GeMg₃O (space group Pm3̄m) was studied in HSE06 hybrid DFT, where its bulk modulus K equals 86 GPa.

Within HSE06 hybrid DFT, ordered Si₀.₁₂₅Ge₀.₈₇₅ (space group P4̄m2) (-2% [110] uniaxial strain) is found to have an average volume per atom of 22.3 Å³/atom.

Within optB88-vdW, CdPt₅ (space group P4/mmm) is found to have a formation energy per atom of -0.12 eV/atom.

Within PET-OMAD-S (machine-learned potential), C₄TaTi₂W (space group R3m) (remark: without LO-TO splitting) is found to have a top zone-centre optical mode of 717 cm-1.

Within SCAN, GaNiZn (space group P4₂/mmc) is found to have an average volume per atom of 14.5 Å³/atom.

Co₃Si (space group P6₃/mmc) was studied in HSE06 hybrid DFT, where its wavenumber of the lowest-lying optical phonon at the Brillouin zone centre (negative if imaginary) equals -27.22 cm-1.

Within PET-OMAD-S (machine-learned potential), NW₂ (space group P6₃/mmc) (+1.6% (0001) biaxial strain) is found to have an elastic strain energy of 11.08 meV atom⁻¹ and an average in-plane stress (σ_xx + σ_yy)/2 (tensile > 0) of 9.503 GPa.

Within DFT (PBEsol), Hg₄STe₄Zn (space group Imm2) (remark: without LO-TO splitting) is found to have a top zone-centre optical mode of 221 cm-1.

Within MACE-MPA-0 (machine-learned potential), Ag₂Al₃ (space group P3̄m1) is found to have a formation energy per atom of 0.03 eV/atom.

Within HSE06 hybrid DFT, IrTiV₂ (space group P4₂/mmc) is found to have a calculated VBM–CBM gap of 0.00 eV.

Within LDA (VWN), cubic H₆K₂Si is found to have a calculated VBM–CBM gap of 1.61 eV.

Within DFT-LDA, AgIr₂Y₂ (space group Immm) (remark: doubtful: it includes the strain energy of another functional's geometry) is found to have a formation energy per atom of -0.59 eV/atom.

CuZnZr₂ (space group P4/mmm) was studied in HSE06 hybrid DFT, where its wavenumber of the lowest-lying optical phonon at the Brillouin zone centre (negative if imaginary) equals 111.2 cm-1.

Mg₂O₄Si (space group P3̄m1) was studied in r²SCAN+D3(BJ)-ATM, where its average volume per atom equals 10.3 Å³/atom. In experiments on Mg2O4Si (Pnma), the volume is 10.34 Å³/atom (diffraction).

AgBiGa₂Te₂ (space group I4̄m2) was studied in rMGGAC, where its hole effective mass m_h* harmonically averaged over directions equals 0.163 m₀.

Within DFT (PBEsol), ReMn2Ga (space group Fm-3m) is found to have a N(E) within ~0.2 eV of E_F of 0.665 states/eV per atom, an average Fermi velocity of 2.588 10⁵ m/s, a G_VRH of 117.8 GPa, an E_Hill of 310.3 GPa, a C11 of 406.6 GPa and a C12 of 220.8 GPa.